Calculated properties

formula	symmetry	case	functional	remark	result	experimental value
cubic BN	No. 225	-	LDA	-	cell volume per atom 5.2 Å3/atom	BN (F-43m): volume = 5.91 Å³/atom (diffraction)
Hf3S5Se	-	sheet	rev-vdW-DF2	-	direction-averaged hole mass m_h (harmonic mean) 0.253 m₀	-
monoclinic Pb3SnO4	No. 6	-1% equibiaxial strain in (001)	HSE06@PBE	-	calculated band gap 2.45 eV	-
cubic Cu5Co3	No. 229	-	EAM (force field)	-	cell volume per atom 12.0 Å3/atom	-
monoclinic TlZnVO4	No. 4	-	r2SCAN	-	magnetic moment 0.00 μB per atom	-
monoclinic AlCl3	No. 12	-1% equibiaxial strain in (001)	revPBE+D3(BJ)	-	energy relative to the unstrained structure 1.438 meV per atom; average in-plane stress (tensile positive) -1.099 GPa	-
Mn2FeCo3Ni6	Pmm2	+0.8% biaxial strain in the (001) plane	PBE	-	maximum first-shell bond length around manganese 2.545 Å; (001) out-of-plane strain -0.860 %	-
tetragonal ordered CsSnBr0.5Cl2.5	No. 139	-	SevenNet-0 (machine-learned potential)	-	B_0 21 GPa	-
trigonal GeSe2	No. 164	-	PBE+D3(BJ)	-	cell volume per atom 22.2 Å3/atom	-
trigonal AgSb2AlTe5	No. 156	-	LDA	doubtful: it includes the strain energy of another functional's geometry	formation enthalpy -0.13 eV atom⁻¹	-
trigonal TaCrAlC	No. 164	pressure: 10 GPa	r2SCAN	-	DOS near E_F (about ±0.2 eV) 0.350 states/eV per atom	-
monoclinic TaIrO4	No. 14	constrained to the TaNbO4 lattice	PBEsol	-	average nearest-neighbour interatomic distance 2.002 Å; avg. NN distance at the Ir site (6 neighbors) 2.066 Å	-
rock salt SrO	-	-	PET-OMat-S (machine-learned potential)	without LO-TO splitting	highest-frequency Γ mode without LO–TO splitting 196 cm⁻¹	highest zone-centre phonon = 224 cm⁻¹
Ga2AlSb3	P3m1	-	PBEsol	-	calculated E_g^dir 0.209 eV	-
SnGe2Se3	P4/mmm	-	PBEsol	-	formation enthalpy -0.28 eV atom⁻¹	-
cubic LaTiPt2	No. 225	-	r2SCAN	not the ground state	min. optical phonon freq. at Γ (imag. as negative) 32.89 cm⁻¹	-